Simulation summary

Compound, Symmetry, Case, Functional, Remark, Result, observed
hexagonal PdTe, -, "(0001) biaxial strain, ε = -0.75%", r2SCAN, -, mean density of states in a window of roughly ±0.2 eV centred on EF 0.503 states/eV per atom; avg. Fermi velocity vF 5.746 10⁵ m/s; isotropically averaged Drude plasma energy 5.584 eV; Drude plasma frequency for light polarized in the basal plane 4.984 eV; c-axis Drude plasma frequency 6.622 eV; direction-averaged ρλ 10.48 10⁻¹⁶ Ω m², -
cubic ZrC, -, sheared by +2.25% between the [110] and [001] axes, LDA, -, mean density of states in a window of roughly ±0.2 eV centred on EF 0.150 states/eV per atom; energy difference ΔE with respect to the unstrained lattice 3.213 meV per atom; shear component of the stress tensor 3.709 GPa, -
cubic AgLi2Ge, F-43m, -, PBEsol, -, mean density of states in a window of roughly ±0.2 eV centred on EF 0.266 states/eV per atom; avg. Fermi velocity vF 9.496 10⁵ m/s; Hill shear modulus 32.98 GPa; Young's modulus (Voigt–Reuss–Hill average) 83.72 GPa; stiffness matrix element C11 77.45 GPa; stiffness matrix element C12 51.99 GPa, -
Cu, Fm-3m, "+2.25% biaxial strain in the (001) plane, other dimensions held", PBE, -, mean density of states in a window of roughly ±0.2 eV centred on EF 0.312 states/eV per atom; avg. Fermi velocity vF 10.80 10⁵ m/s; isotropically averaged Drude plasma energy 8.780 eV; Drude plasma frequency for light polarized in the basal plane 8.791 eV; c-axis Drude plasma frequency 8.759 eV; direction-averaged ρλ 6.979 10⁻¹⁶ Ω m², "unstrained Cu (Fm-3m): plasma energy 8.8 eV (by fitting optical data), plasma energy 8.76 eV (Drude fit to optical data), plasma energy 8.4 eV (300 K, infrared Drude fit)"
cubic Laves phase Al2La, Fd-3m, -, WC, -, mean density of states in a window of roughly ±0.2 eV centred on EF 0.642 states/eV per atom, -
ScAuGe, P63mc, -, PBEsol, doubtful, mean density of states in a window of roughly ±0.2 eV centred on EF 0.186 states/eV per atom, -
rhombohedral SnPtO2, R-3m, in the PtCoO2 lattice, r2SCAN, -, mean density of states in a window of roughly ±0.2 eV centred on EF 0.348 states/eV per atom; avg. Fermi velocity vF 4.829 10⁵ m/s, -
Heusler AlPd2Sc, -, -, PBEsol, -, mean density of states in a window of roughly ±0.2 eV centred on EF 0.476 states/eV per atom; avg. Fermi velocity vF 6.336 10⁵ m/s; Hill shear modulus 42.31 GPa; Young's modulus (Voigt–Reuss–Hill average) 115.7 GPa; stiffness matrix element C11 181.0 GPa; stiffness matrix element C12 128.2 GPa, -
tetragonal Ti2TaHfN4, I-4m2, -, LDA, -, mean density of states in a window of roughly ±0.2 eV centred on EF 0.412 states/eV per atom, -
rhombohedral AlGaSb2, R-3m, -, PBE, -, mean density of states in a window of roughly ±0.2 eV centred on EF 0.537 states/eV per atom; avg. Fermi velocity vF 8.983 10⁵ m/s, -
A15 Mo3Ge, -, -, r2SCAN, -, mean density of states in a window of roughly ±0.2 eV centred on EF 0.496 states/eV per atom, -
trigonal CV2, P-3m1, -, r2SCAN, -, mean density of states in a window of roughly ±0.2 eV centred on EF 0.408 states/eV per atom; avg. Fermi velocity vF 2.426 10⁵ m/s; isotropically averaged Drude plasma energy 2.733 eV; Drude plasma frequency for light polarized in the basal plane 2.656 eV; c-axis Drude plasma frequency 2.881 eV; direction-averaged ρλ 22.12 10⁻¹⁶ Ω m², -
trigonal MoTiC, P3m1, -, PBEsol, -, mean density of states in a window of roughly ±0.2 eV centred on EF 0.634 states/eV per atom; avg. Fermi velocity vF 2.057 10⁵ m/s; isotropically averaged Drude plasma energy 2.327 eV; Drude plasma frequency for light polarized in the basal plane 2.305 eV; c-axis Drude plasma frequency 2.372 eV; direction-averaged ρλ 18.65 10⁻¹⁶ Ω m², -
fcc K, -, -, RPBE, -, mean density of states in a window of roughly ±0.2 eV centred on EF 0.659 states/eV per atom; avg. Fermi velocity vF 9.081 10⁵ m/s; isotropically averaged Drude plasma energy 4.675 eV; direction-averaged ρλ 20.97 10⁻¹⁶ Ω m²; ΔE vs. BCC 21.56 meV per atom, "K (Im-3m): plasma energy 3.94 eV (from optical plasma edge, core polarisation neglected)"
Ti, Fm-3m, -, LDA, -, mean density of states in a window of roughly ±0.2 eV centred on EF 1.583 states/eV per atom; avg. Fermi velocity vF 3.784 10⁵ m/s; energy relative to hcp 52.04 meV per atom, -
hexagonal NbTaB2, P-6m2, -, rSCAN, -, mean density of states in a window of roughly ±0.2 eV centred on EF 0.128 states/eV per atom, -